In the lab, MnV2O4 (Fd-3m) shows an ordered moment of 4.2 μB (for Mn, roughly, at 5 K, by neutron diffraction, on a powder) and an ordered moment of 1.3 μB (for V, roughly, at 5 K, by neutron diffraction, on a powder). With PBE+U, we obtain for MnV2O4 (Fd-3m) a μ_spin(Mn) of 4.06 Bohr magnetons and a μ_spin(V) of 1.52 Bohr magnetons.

In experiments on BaMn2As2 (I4/mmm), the ordered moment is 3.88 μB (tetragonal ThCr2Si2-type, for Mn, 10 K, neutron powder diffraction). Calculations on the barium manganese arsenide BaMn₂As₂ (I4/mmm) (r2SCAN-optimized structure) with PBEsol with its own U and V yield a μ_spin(Mn) of 4.27 Bohr magnetons.

With HSEsol, we obtain for MnB4 (P21/c) a μ_spin(Mn) of 0.84 Bohr magnetons.

In the lab, GaVMn2 (Fm-3m) shows an ordered moment of 1.28 μB (for Mn, with roughly 8% anti-site disorder, at 6 K, by neutron diffraction) and an ordered moment of 0.7 μB (for V, with roughly 8% anti-site disorder, at 6 K, by neutron diffraction). With AM05, we obtain for Heusler GaVMn₂ a μ_spin(Mn) of 1.25 Bohr magnetons and a μ_spin(V) of 0.58 Bohr magnetons.